According to r2SCAN+U, LiLa<sub>2</sub>FeO<sub>6</sub> (space group No. 148) has a theoretical band gap E<sub>g</sub> of 1.73 eV.

At the DFT (r2SCAN) level, PrOsSi (space group No. 62) shows a heat of formation of -0.55 eV per atom.

According to DFT (r2SCAN), Zr<sub>4</sub>Al<sub>3</sub>C<sub>5</sub>Bi<sub>2</sub> (space group No. 160) has an average volume per atom of 15.9 Å3/atom.

According to DFT (r2SCAN), Ta4C3N (space group P63/mmc) has a shear modulus of elasticity of 207 GPa and a Young's modulus of elasticity of 516 GPa.

According to HSEsol, K<sub>7</sub>Ba<sub>8</sub>InNb<sub>8</sub>S<sub>32</sub> (space group No. 1) has a theoretical fundamental gap including spin–orbit effects of 2.93 eV, a crystallographic density D<sub>x</sub> of 3.39 g/cc and a ΔE vs. competing phases of 31 meV per atom.

According to DFT (r2SCAN), Al<sub>3</sub>SbBr<sub>6</sub> (space group No. 4) has a heat of formation of -1.02 eV per atom.

According to HSE06 with spin-orbit coupling, K<sub>3</sub>Na<sub>2</sub>In<sub>4</sub>I<sub>9</sub> (space group No. 71) has a HSE06 direct–fundamental gap difference including SOC of 0.07 eV and a decrease in the HSE06 bandgap on including SOC of 0.04 eV.

At the DFT (r2SCAN) level, LaPdSe (space group No. 129) shows a shear modulus of elasticity of 19 GPa and a Young's modulus of elasticity of 52 GPa.

According to DFT (r2SCAN), Mg2ZnS3 (space group Cmc21) has an average volume per atom of 21.6 Å3/atom.

According to DFT (r2SCAN), Ni<sub>3</sub>Rh<sub>2</sub>AgGa<sub>4</sub>Bi (space group No. 129) has a K<sub>0</sub> of 131 GPa.

According to OFR2, TaNiGe (space group Pnma) has a heat of formation of -0.44 eV per atom.

According to DFT (r2SCAN), the (101) facet of Sr<sub>2</sub>TaN<sub>3</sub> (space group No. 63) has a surface energy γ of 0.97 J m⁻².

At the r2SCAN+rVV10 level, Rb<sub>9</sub>Sc<sub>8</sub>O<sub>16</sub> (space group No. 65) shows a shear modulus of elasticity of 17 GPa and a Young's modulus of elasticity of 42 GPa.

At the r2SCAN+rVV10 level, Ac4Pd2ThTe8 (space group I-4) shows a crystallographic density D<sub>x</sub> of 7.92 g/cc, a ΔE vs. competing phases of 58 meV per atom and an atomization energy per atom of 4.94 eV per atom.

At the r2SCAN+U+rVV10 level, CoAl<sub>2</sub>O<sub>4</sub> (cobalt aluminate) (space group No. 91) shows a theoretical minimum direct energy gap of 3.10 eV. Experimentally, CoAl2O4 (Fd-3m) has a band gap of 3.9 eV (powder, nanostructure, diffuse reflectance).

At the DFT (r2SCAN) level, the (001) facet of NaBiSiO<sub>5</sub> (space group No. 15) (remark: may be polar) shows a surface energy γ of 1.00 J m⁻².